Simulation summary

With r2SCAN+rVV10 shifted to the HSE06 gap, we obtain for In$_{3}$CsBr$_{8}$ (P-3m1, No. 164) a refractive index extrapolated to infinite wavelength of 1.78, an optical permittivity ε$_{opt}$ of 3.16, a real part of the complex refractive index at 589 nm of 1.87, an optical anisotropy Δn in the long-wavelength limit of 0.074, an optical birefringence at 589 nm of 0.107 and a reciprocal dispersive power of 10.
With r2SCAN, we obtain for Mg4Co (Ibam) a d ln μ/d ln V of the magnetic moment μ of 0.49 and a modulus of hydrostatic compression of 45.6 GPa.
Calculations on InBi$_{3}$S$_{6}$ (R3m, No. 160) with r2SCAN+rVV10 yield an average atomic basin volume of bismuth from Bader analysis of 22.0 Å3, an average atomic basin volume of indium from Bader analysis of 16.5 Å3 and an average atomic basin volume of sulfur from Bader analysis of 28.3 Å3.
Calculations on Ru$_{2}$Sc$_{5}$ (C2/c, No. 15) with r2SCAN yield a cell volume per atom of 20.8 A^3/atom.
With r2SCAN, we obtain for AgPd$_{2}$S (P2$_{1}$/c, No. 14) an electronic density of states at the Fermi level N(E$_{F}$) of 0.52 per eV per atom.
Calculations on Nb$_{3}$Bi$_{5}$O$_{15}$ (Pnc2, No. 30) with r2SCAN+rVV10 yield a Bi 6s electron count per atom (filled states) of 1.7, a centroid of the occupied Bi 6s PDOS (E$_{VBM}$ = 0) of -8.30 eV, a Bi 6p electron count per atom (filled states) of 1.3, a centroid of the occupied Bi 6p PDOS (E$_{VBM}$ = 0) of -3.56 eV, a Nb 4d electron count per atom (filled states) of 2.5 and a centroid of the occupied Nb 4d PDOS (E$_{VBM}$ = 0) of -4.41 eV.
With r2SCAN, we obtain for IrMg$_{2}$H$_{5}$ (I4mm, No. 107) a calculated minimum direct band gap of 2.52 eV and a calculated SOC-corrected band gap of 0.82 eV.
With r2SCAN, we obtain for W$_{7}$Ta (R-3m, No. 166) a 5d-projected local density of states at the Fermi level per eV per tantalum atom of 0.30 and a 5d-projected local density of states at the Fermi level per eV per tungsten atom of 0.27.
Calculations on HfAgKSe$_{2}$S (P2$_{1}$/m, No. 11) with r2SCAN+rVV10 shifted to the HSE06 gap yield a calculated absorption edge offset above E$_{g}$ of 0.40 eV, an optical absorption edge at 10 μm⁻¹ (direct transitions only) of 2.62 eV, an α$_{dir}$(589 nm) of 1.1 per μm and an ideal PCE at 0.5 μm absorber thickness (direct transitions only) of 16.5 %.
Calculations on SnRb$_{2}$Br$_{3}$Cl (Immm, No. 71) with r2SCAN+rVV10 yield a density of states effective mass for electrons of 1.1 m0, a N$_{c}$ at 300 K of 2.7e+19 cm^-3, an energy separation to the next conduction band of 0.21 eV, an effective mass (holes) of 0.17 m0, a hole density-of-states effective mass of 0.67 m0 and an effective DOS N$_{v}$ (T = 300 K) of 1.4e+19 cm^-3.
With r2SCAN+rVV10 shifted to the HSE06 gap, we obtain for HgI2 (Cmc21) a refractive index extrapolated to infinite wavelength of 2.30, an optical permittivity ε$_{opt}$ of 5.29, a real part of the complex refractive index at 589 nm of 2.45, an optical anisotropy Δn in the long-wavelength limit of 0.347, an optical birefringence at 589 nm of 0.445 and a reciprocal dispersive power of 10. Measurements on HgI2 (P42/nmc) find a refractive index of 2.5 (at 589 nm). Measurements on HgI2 (tetragonal, P42/nmc) find a size of the birefringence of 0.293 (at 589 nm).
With r2SCAN+rVV10, we obtain for C12H34Cl6O14Tb2 (P-1) an average atomic basin volume of terbium from Bader analysis of 13.9 Å3, an average atomic basin volume of hydrogen from Bader analysis of 4.2 Å3, an average atomic basin volume of carbon from Bader analysis of 6.8 Å3, an average atomic basin volume of oxygen from Bader analysis of 14.2 Å3 and an average atomic basin volume of chlorine from Bader analysis of 31.4 Å3.
Calculations on AgScLa$_{2}$ (Imm2, No. 44) with r2SCAN yield a cell volume per atom of 29.1 A^3/atom.
Calculations on C$_{2}$H$_{10}$CrN$_{2}$O$_{4}$ (P2$_{1}$2$_{1}$2$_{1}$, No. 19) with r2SCAN+U+rVV10 yield an average atomic basin volume of nitrogen from Bader analysis of 13.4 Å3, an average atomic basin volume of hydrogen from Bader analysis of 3.8 Å3, an average atomic basin volume of chromium from Bader analysis of 7.4 Å3, an average atomic basin volume of carbon from Bader analysis of 7.7 Å3 and an average atomic basin volume of oxygen from Bader analysis of 18.4 Å3.
Calculations on Rh$_{4}$Zr$_{3}$P$_{4}$ (Immm, No. 71) with r2SCAN yield an ε$_{2}$^inter(3 eV) of 17 and an ε$_{2}$^inter(5 eV) of 10.
With r2SCAN+rVV10, we obtain for C$_{10}$H$_{12}$CdO$_{8}$ (C2/c, No. 15) a Cd 4d electron count per atom (filled states) of 10, a centroid of the occupied Cd 4d PDOS (E$_{VBM}$ = 0) of -7.41 eV, a H 1s electron count per atom (filled states) of 0.6, a centroid of the occupied H 1s PDOS (E$_{VBM}$ = 0) of -6.63 eV, a C 2p electron count per atom (filled states) of 2.5 and a centroid of the occupied C 2p PDOS (E$_{VBM}$ = 0) of -5.70 eV.
Calculations on InAuAg$_{4}$ (C2/m, No. 12) with r2SCAN yield a real part of the dielectric constant at a wavelength of 633 nm of -16 and an imaginary part of the relative permittivity at 633 nm of 5.9.
With r2SCAN, we obtain for YLi$_{3}$Se$_{3}$ (R-3, No. 148) an elastic stiffness constant C$_{11}$ of 73.1 GPa, an elastic stiffness constant C$_{12}$ of 23.3 GPa, an elastic stiffness constant C$_{13}$ of 24.6 GPa, an elastic stiffness constant C$_{33}$ of 78.0 GPa, an elastic stiffness constant C$_{44}$ of 29.8 GPa and an elastic stiffness constant C$_{14}$ of 0.8 GPa.
Calculations on Mo$_{2}$FeS$_{4}$ (C2/c, No. 15) with r2SCAN yield a m$_{e}$*[010] of 2.3 m0, a conduction-band effective mass at 16° from the normal to the (001) plane of 2.7 m0 and a m$_{e}$* at 16° from a of 4.9 m0.
Calculations on Zn$_{2}$La$_{2}$N$_{3}$ (C2/m, No. 12) with r2SCAN yield an average La Bader charge of 1.83 e, an average Zn Bader charge of 0.61 e and an average N Bader charge of -1.63 e.
With r2SCAN shifted to the HSE06 gap, we obtain for Li$_{4}$As$_{2}$O$_{7}$ (P-1, No. 2) an optical absorption edge at 1 μm⁻¹ (direct transitions only) of 6.34 eV, a calculated absorption edge offset above E$_{g}$ of 0.34 eV, an optical absorption edge at 10 μm⁻¹ (direct transitions only) of 6.92 eV, an α$_{dir}$(589 nm) of 0.00 per μm and an ideal PCE at 0.5 μm absorber thickness (direct transitions only) of 0.0 %.
With r2SCAN, we obtain for Pd$_{4}$HfScSi$_{2}$ (Amm2, No. 38) an average Sc Bader charge of 1.65 e, an average Hf Bader charge of 1.78 e, an average Pd Bader charge of -0.93 e and an average Si Bader charge of 0.15 e.
Calculations on WLiKO$_{4}$ (Cc, No. 9) with r2SCAN yield a cohesive energy including spin-orbit coupling of 5.45 eV atom⁻¹.
Calculations on Os$_{2}$Zr$_{4}$C (Fd-3m, No. 227) with r2SCAN yield a formation energy per atom of -0.58 eV atom⁻¹.
Calculations on IrYCa (F-43m, No. 216) with r2SCAN yield an ε$_{2}$^inter(0.5 eV) of 49, an ε$_{2}$^inter(0.75 eV) of 34, an ε$_{2}$^inter(1 eV) of 30, an ε$_{2}$^inter(1.25 eV) of 32, an ε$_{2}$^inter(1.5 eV) of 33 and an ε$_{2}$^inter(2 eV) of 10.
Calculations on orthorhombic KAgUS₃ (No. 63) with r2SCAN+rVV10 yield a calculated band gap of 0.37 eV.
Calculations on Zr$_{2}$La$_{2}$O$_{7}$ (Fd-3m, No. 227) with r2SCAN yield a B/G of 1.90, a longitudinal elastic wave velocity (v$_{l}$) of 6.93 km/s, a sound velocity v$_{T}$ (shear mode) of 3.86 km/s, an average speed of sound of 4.29 km/s, a Debye temperature T$_{D}$ of 526 K and a minimum lattice thermal conductivity κ$_{min}$ of 1.4 W/(m·K). When it is measured, the longitudinal speed of sound is 6.371 km/s (polycrystal, 98.75% dense, ultrasonic reflection), the transverse speed of sound is 3.72 km/s (polycrystal, 98.75% dense, ultrasonic reflection) and the mean speed of sound is 4.126 km/s (polycrystal, 98.75% dense, ultrasonic reflection).
Calculations on Sc5Se2 (C2/c) with r2SCAN yield a K$_{0}$ of 70 GPa.
Calculations on Sn$_{2}$Zn$_{2}$La (I4/mmm, No. 139) with r2SCAN yield an ε$_{2}$^inter(3 eV) of 17 and an ε$_{2}$^inter(5 eV) of 6.2.
Calculations on Cu$_{6}$BiO$_{8}$Br (Fm-3m, No. 225) with r2SCAN yield a cell volume per atom of 12.3 A^3/atom.
With r2SCAN, we obtain for Sc2TaN3 (Pnma) a Fermi-level density of states g(E$_{F}$) in the presence of SOC of 0.25 per eV per atom and a cohesive energy including spin-orbit coupling of 6.87 eV atom⁻¹.
Calculations on Au$_{6}$MgGe (I4/mmm, No. 139) with r2SCAN yield a d$_{NN}$(Au–Au) of 2.82 Å, a shortest Mg–Au bond length of 2.83 Å and a shortest Au–Ge bond length of 2.86 Å.